Calculated properties

Compound	Space group	System	measured	Functional	Remark	Result
Ta3WMn2	-	(101) film, about 12 Å thick ({310} on the underlying cubic axes), with Cr for the outermost Mn	-	DFT (PBEsol)	-	average distance from each atom to its closest neighbor 2.616 Å; geometric thickness (center to center of the outermost atoms) 10.57 Å; distance from a substituted site to the nearest host atom in the film 2.589 Å
CaCuAl	I4/mmm	-	-	DFT (PBEsol)	-	DOS within ~0.4 eV of E$_F$ 0.394 states/eV per atom
In$_2$BAs$_3$	P3m1	neutral As vacancy (V$_{\mathrm{As}}$) (site 1 of 6), 48-site supercell, all Δμ = 0 relative to the elemental phases	-	PET-OMat-S (machine-learned potential)	-	energy of formation 1.28 eV
Y$_3$ZnGa$_2$	P$\bar{3}$m1	(10$\bar{1}$0) slab, 8.6 Å thick	-	DFT-LDA	-	DOS within ~0.2 eV of E$_F$ 0.737 states/eV per atom
Sc4Ru3Pd	P4/mmm	Cu substituting for Pd, 1 in 4	-	DFT (PBEsol)	-	DOS within ~0.4 eV of E$_F$ 0.544 states/eV per atom
germanium disulphide	P4$_2$/nmc	Se replacing Ge (Se$_{\mathrm{Ge}}$), 1/8 substitution	undoped GeS2 (amorphous): optical gap = 3.15 eV	DSH	-	calculated maximum bandgap in the neighbourhood of the Fermi energy 2.437 eV; calculated highest occupied to lowest unoccupied eigenvalue gap 2.437 eV
Sb$_2$SeTe$_2$	P2$_1$/m	two-dimensional (2D) nanosheet, 2-layer slab	bulk Sb2SeTe2 (alloy, R-3m): band gap = 0.24 eV (300 K, infrared transmission)	TASK	-	calculated lowest direct band-gap energy E$_{dir}$ 0.932 eV
YCu$_4$Ga$_6$	P$\bar{6}$m2	Cd replacing Ga (Cd$_{\mathrm{Ga}}$) (12-fold site), 1/18 substitution	-	MS0	doubtful: it includes the strain energy of another functional's geometry	substitutional energy 0.40 eV